Calculated properties

Task: estimate the PET-OMat-S (machine-learned potential) result for MoPd<sub>3</sub>Ni (C2/c).
Answer: shear modulus (Hill average) 78.01 GPa, Young's modulus (Hill average) 206.7 GPa, Poisson's ratio (Hill average) 0.325, longitudinal speed of sound in a polycrystal 5.227 km/s, transverse speed of sound in a polycrystal 2.663 km/s and elastic Debye temperature 365.9 K

Task: estimate the PET-OMat-S (machine-learned potential) result for Hf3Nb (Cmcm).
Answer: shear modulus (Hill average) 39.56 GPa, Young's modulus (Hill average) 106.1 GPa, Poisson's ratio (Hill average) 0.341, longitudinal speed of sound in a polycrystal 3.670 km/s, transverse speed of sound in a polycrystal 1.802 km/s and elastic Debye temperature 216.9 K

Task: estimate the EAM (force field) result for CoNi3Pd4 (R3m).
Answer: shear modulus (Hill average) 53.74 GPa, Young's modulus (Hill average) 145.4 GPa, elastic constant C11 252.0 GPa, elastic constant C12 128.1 GPa, elastic constant C13 112.0 GPa and elastic constant C33 272.3 GPa

Task: estimate the PET-OMat-S (machine-learned potential) result for Ni2RuTaO6 (R3).
Answer: shear modulus (Hill average) 80.00 GPa, Young's modulus (Hill average) 210.6 GPa, elastic constant C11 290.5 GPa, elastic constant C12 136.9 GPa, elastic constant C13 151.3 GPa and elastic constant C33 260.0 GPa

Q: What does PET-OMat-S (machine-learned potential) give for VFe (Imma)?
A: The shear modulus (Hill average) is 72.01 GPa, the Young's modulus (Hill average) is 185.8 GPa, the Poisson's ratio (Hill average) is 0.290, the longitudinal speed of sound in a polycrystal is 5.719 km/s, the transverse speed of sound in a polycrystal is 3.110 km/s and the elastic Debye temperature is 452.3 K.
In experiments on VFe (Pm-3m), the shear modulus is 65.6 GPa (ultrasonic pulse-echo).

Task: estimate the MACE-MPA-0 (machine-learned potential) result for CoPd<sub>2</sub>Ge<sub>4</sub> (C2/m).
Answer: shear modulus (Hill average) 41.15 GPa, Young's modulus (Hill average) 109.3 GPa, Poisson's ratio (Hill average) 0.328, longitudinal speed of sound in a polycrystal 4.420 km/s, transverse speed of sound in a polycrystal 2.238 km/s and elastic Debye temperature 295.0 K

Task: estimate the PET-OMAD-S (machine-learned potential) result for Mg<sub>3</sub>BeZn<sub>2</sub>S<sub>6</sub> (Cm).
Answer: shear modulus (Hill average) 25.04 GPa, Young's modulus (Hill average) 66.68 GPa, Poisson's ratio (Hill average) 0.331, longitudinal speed of sound in a polycrystal 5.936 km/s, transverse speed of sound in a polycrystal 2.981 km/s and elastic Debye temperature 367.4 K

Task: estimate the SevenNet-0 (machine-learned potential) result for Ta8Nb2MnMo (I4/mmm).
Answer: shear modulus (Hill average) 27.01 GPa, Young's modulus (Hill average) 77.74 GPa, elastic constant C11 259.9 GPa, elastic constant C12 198.8 GPa, elastic constant C13 192.7 GPa and elastic constant C33 234.3 GPa

Task: estimate the PET-MAD-S 1.6 (machine-learned potential) result for Ge<sub>6</sub>Si<sub>3</sub>C (R3m).
Answer: shear modulus (Hill average) 50.78 GPa, Young's modulus (Hill average) 126.8 GPa, elastic constant C11 152.6 GPa, elastic constant C12 51.35 GPa, elastic constant C13 41.70 GPa and elastic constant C33 183.0 GPa

Q: What does HISS give for NbGa (Pnma)?
A: The shear modulus (Hill average) is 105.1 GPa, the Young's modulus (Hill average) is 264.3 GPa, the highest zone-centre vibration of the computed cell is 306.7 cm⁻¹, the Poisson's ratio (Hill average) is 0.257, the longitudinal speed of sound in a polycrystal is 6.223 km/s and the transverse speed of sound in a polycrystal is 3.559 km/s.

Task: estimate the SevenNet-l3i5+D3(BJ) (machine-learned potential) result for HfGeO<sub>4</sub> (I-4m2).
Answer: shear modulus (Hill average) 55.01 GPa, Young's modulus (Hill average) 149.3 GPa, elastic constant C11 297.4 GPa, elastic constant C12 91.64 GPa, elastic constant C13 136.7 GPa and elastic constant C33 245.6 GPa

Task: estimate the MACE-MPA-0 (machine-learned potential) result for CdGa4S7 (C2/c).
Answer: shear modulus (Hill average) 18.79 GPa, Young's modulus (Hill average) 49.53 GPa, Poisson's ratio (Hill average) 0.318, longitudinal speed of sound in a polycrystal 4.419 km/s, transverse speed of sound in a polycrystal 2.284 km/s and elastic Debye temperature 265.2 K

Q: What does EAM (force field) give for TiTaCo<sub>4</sub>Pt<sub>2</sub> (Pmm2)?
A: The shear modulus (Hill average) is 63.18 GPa, the Young's modulus (Hill average) is 171.5 GPa, the Poisson's ratio (Hill average) is 0.357, the longitudinal speed of sound in a polycrystal is 4.660 km/s, the transverse speed of sound in a polycrystal is 2.195 km/s and the elastic Debye temperature is 308.7 K.

Q: What does PET-OMAD-S (machine-learned potential) give for Mg<sub>5</sub>RhCu (P4/mmm)?
A: The shear modulus (Hill average) is 26.54 GPa, the Young's modulus (Hill average) is 69.01 GPa, the elastic constant C11 is 103.2 GPa, the elastic constant C12 is 22.74 GPa, the elastic constant C13 is 48.08 GPa and the elastic constant C33 is 73.62 GPa.

Q: What does DFT (r2SCAN) give for GaSeO (P1) (remark: doubtful: the k-mesh, or the interpolation on it, may be too coarse)?
A: The shear modulus (Hill average) is 24.63 GPa and the Young's modulus (Hill average) is 65.81 GPa.

Q: What does MACE-MPA-0 (machine-learned potential) give for HfV<sub>2</sub>N (Cmc2<sub>1</sub>)?
A: The shear modulus (Hill average) is 77.61 GPa, the Young's modulus (Hill average) is 203.6 GPa, the Poisson's ratio (Hill average) is 0.311, the longitudinal speed of sound in a polycrystal is 5.560 km/s, the transverse speed of sound in a polycrystal is 2.909 km/s and the elastic Debye temperature is 408.7 K.